## ordered Ba0.25Sr0.5Ca0.25MgCd2Co in I4/mmm, #139
HSEsol results
density of states N(E) averaged over approximately E_F ± 0.4 eV: 0.373 states/eV per atom

## GaNiZr2 in P4/mmm, #123
r²SCAN results
formation energy: -0.44 eV/atom

## Hf2Sn3S4Se6 in P3m1
SG4 results
calculated E_g^dir: 1.012 eV

## PtFe2Mn in I-4m2, #119
LDA results
remark: not the ground state; doubtful
atomic orbital magnetic moment (most magnetic element): 0.065 Bohr magnetons

## Pt3CrY2Si4 in P-4m2, #115
GGA-PBEsol results
elastic stiffness coefficient c13: 134.8 GPa
elastic stiffness coefficient c33: 225.1 GPa
elastic stiffness coefficient c44: 73.67 GPa
maximum site-projected spin moment: 2.058 Bohr magnetons
ν_H: 0.327
longitudinal wave velocity of the polycrystalline aggregate: 5.155 km s⁻¹

## GaAu2Ge2 in Cmc21, #36
SevenNet-l3i5 (machine-learned potential) results
remark: without LO-TO splitting
highest Γ-point phonon frequency: 178 1/cm

## Ta2MoO8 in Cmm2
r²SCAN results
directionally averaged hole effective mass (harmonic mean): 2.371 m₀
median optical transition energy: 5.676 eV

## N in P-1, +0.75% uniaxial strain along [010]
r2SCAN+D3(BJ) results
calculated E_g^dir: 7.612 eV
lab value: N2 (Pa-3): optical gap = 8.5 eV (film, 6 K, VUV absorption)